First-principles data

- In1 P1, 2D sheet: PBEsol lattice constant a 4.328 Å, mean distance to the nearest neighbour 2.660 Å, height between the outermost atoms 3.094 Å
- NiFe (Pm-3m): LDA volume 10.7 Å³ per atom [measured: NiFe (P4/mmm): volume 11.49 Å³/atom (diffraction)]
- Mg2Pb (Fm-3m), on the lattice of Mg2Sn: PBE longitudinal speed of sound in a polycrystal 3.665 km/s, transverse speed of sound in a polycrystal 2.015 km/s, elastic Debye temperature 224.2 K [measured: unstrained Mg2Pb (Fm-3m): Debye temperature 275 K (from elastic constants, from measured elastic constants)]
- AuLi2Cl3 (Cmcm): SevenNet-0 (machine-learned potential) (remark: without LO-TO splitting) highest zone-center phonon frequency 360 cm⁻¹
- Ga1 Mg1 N4 Sn1 Y1 (Pm, no. 6), with the lattice vectors of MgInGaSnN4: PBEsol bulk modulus 154 GPa
- ordered Ge0.125Si0.875 (Amm2, no. 38), at 4.5 gigapascals: LDA calculated band gap 0.36 eV
- Ba2Bi2O5 (P21/c), +2.4% biaxial strain in the (001) plane: PBE energy relative to the unstrained cell 6.202 meV/atom, mean in-plane stress, positive in tension 2.196 GPa
- YAH (YAlO3), -1.6% [1-100] uniaxial strain: r2SCAN lattice constant a 3.414 Å, lattice constant c 11.46 Å, density 4.661 g/cm³, mean distance to the nearest neighbour 1.925 Å, shortest distance from Y to its first shell of neighbours 2.239 Å, longest distance from Y to its first shell of neighbours 2.249 Å [measured: unstrained YAlO3 ((1,0)-type, P63/mmc): a = 3.68, c = 10.52 Å; unstrained YAlO3 (perovskite, Pnma): density 5.35 g/cm³ (from unit-cell volume)]
- Mo1 Na1 O15 V5 (Cm, no. 8): r2SCAN largest spin moment on one atom 0.910 μB
- C5 Ti1 W3 Zr1 (R3m, no. 160), (0001) biaxial strain, ε = -2.4%: PBEsol (remark: doubtful) energy relative to the unstrained cell 18.34 meV/atom
- ordered GaP0.25As0.75 (R3m, no. 160): AM05 (remark: doubtful: it includes the strain energy of another functional's geometry) formation energy -0.33 eV per atom
- In2 Ni1 (P-3m1, no. 164): MACE-MPA-0 (machine-learned potential) formation energy 0.05 eV per atom
- Hf1 S3 Se1 Sn1, 2D sheet, in-plane uniaxial ε = -0.8%, ⊥ shortest lattice translation: revPBE electron affinity 6.03 eV
- Ag1 Cu3 Ni2 Sn2 (Pm, no. 6), (001) biaxial strain, ε = +2%: r2SCAN volume 14.5 Å³ per atom
- NiAs-type BeTe (P63/mmc, no. 194): PET-MAD-S 1.6 (machine-learned potential) volume 19.5 Å³ per atom
- ZrGeO4 (Pmc21): MACE-MPA-0 (machine-learned potential) lowest optical phonon at the zone centre (negative if imaginary) 74.57 cm⁻¹
- N2 Na1 Ta1 (R-3m, no. 166), (0001) biaxial strain, ε = +1.5%: AM05 calculated band gap 1.35 eV
- ordered Cd0.25Hg0.25Zn0.5S (Cm, no. 8), (010) biaxial strain, ε = -2.4%: r2SCAN mean electron effective mass 0.15 electron masses
- ordered AlP0.5As0.5 (R3m, no. 160), +1.5% [0001] uniaxial strain: PBE mean transverse strain -0.281 %
- cinnabar-type HgSe: r2SCAN density 8.336 g/cm³, mean distance to the nearest neighbour 2.516 Å, lattice constant c 9.901 Å [measured: HgSe (F-43m): density 8.25 g/cm³ (300 K)]
- Mg2AsBr (R3m): PET-OMat-S+D3(BJ) (machine-learned potential) (remark: without LO-TO splitting) highest zone-center phonon frequency 340 cm⁻¹
- Hf1 O4 Sn1 (Cmmm, no. 65), (100) biaxial strain, ε = -0.8%: LDA mean electron effective mass 0.37 electron masses
- Bi1 Si3 (Im-3m, no. 229), under biaxial strain of +2% in the (001) plane, other dimensions fixed: r2SCAN (remark: doubtful) mean Fermi velocity 9.274 10⁵ m/s
- Ca1 Cd1 I4 (C2/m, no. 12): PBEsol+D3 formation energy -1.65 eV per atom
- Fe1 O6 Si2 Zn1 (C2/c, no. 15): PBE+U formation energy -2.62 eV per atom
- O6 Pb2 Sn1 Ti1 (P4/mmm, no. 123): PBEsol hole mass (harmonic mean over directions) 0.469 m_e
- Cd1 N2 Si1 (R3m, no. 160), (0001) biaxial strain, ε = +1%: PBEsol volume 12.3 Å³ per atom
- Rb2SBr3I3 (R3m), +3% shear strain between [0001] and [1-100]: PBEsol energy relative to the unstrained cell 0.595 meV/atom, shear stress 0.195 GPa
- Bi1 O4 Ta1 (Cmmm, no. 65): LDA (remark: doubtful: it includes the strain energy of another functional's geometry) formation energy -2.40 eV per atom
- MnFe5Sn2Ge2 (Cm): PBE lattice constant a 8.991 Å, lattice constant b 5.165 Å, lattice constant c 7.075 Å, density 7.978 g/cm³, mean distance to the nearest neighbour 2.539 Å, β of the conventional cell 114.7 °
- thenardite (Na2SO4) (Fddd, no. 70): HSE06@PBE calculated smallest direct gap 7.391 eV
- Cd2 Hg1 S3 (I-4m2, no. 119), (001) biaxial strain, ε = +1%: LDA (VWN) calculated smallest direct gap 0.217 eV